Computed values

Compound	Symmetry	Case	measured	Functional	Remark	Result
FeRuBi2O6	R3, #146	+3% [0001] uniaxial strain, lateral dimensions fixed	-	DFT-PBE	-	net spin moment 0.4 Bohr magnetons per atom
GeSi13	R3m, #160	-	-	PBE+D2	doubtful: it includes the strain energy of another functional's geometry	formation energy 0.0 eV/atom
wüstite (iron(II) oxide)	-	+0.8% (111) biaxial strain	-	DFT-r2SCAN	-	net spin moment 2.0 Bohr magnetons per atom
Zn3BeS4	P3m1, #156	-	-	DFT-PBEsol	-	lowest optical phonon frequency at Γ (imaginary shown as negative) 60.85 cm-1; orientationally averaged electronic relative permittivity εr,∞ 5.828
B4NPAs2	R3m, #160	-	-	MACE-MPA-0 (machine-learned potential)	-	lowest optical phonon frequency at Γ (imaginary shown as negative) 104.1 cm-1
In6WO12	R-3	+2% uniaxial strain along [11-20]	-	HSE06@PBE	-	calculated direct band gap 3.614 eV
GaAlN2	P3m1	+1.2% uniaxial strain along [1-100]	-	DFT-PBE	-	V/N 11 Å3/atom
Zn3MgO4	Cm, #8	uniaxially strained by +2% along [001]	Zn3MgO4 (alloy, P63mc): band gap = 3.83 eV (film, optical absorption)	PW91	-	calculated bandgap energy 1.4 eV
GaCuF2Cl2	P4mm, #99	-	-	PBE+D3(BJ)	doubtful	avg. NN distance rNN 2.037 Å; unit-cell parameter c 8.296 Å; avg. NN distance at the Ga site (4 neighbors) 1.916 Å
AlCuTi2	P4/mmm, #123	-0.5% (001) biaxial strain	-	PET-OMAD-S (machine-learned potential)	-	V/N 15 Å3/atom
epsilon-zirconium dihydride	-	-	-	WC	-	electronic density of states near the Fermi level (within about 0.2 eV) 0.194 states/eV per atom; mean Fermi velocity ⟨vF⟩ 4.544 10⁵ m/s
Pb3Ti2SnO9	Pm	-	-	DFT-r2SCAN	-	calculated bandgap energy 2.5 eV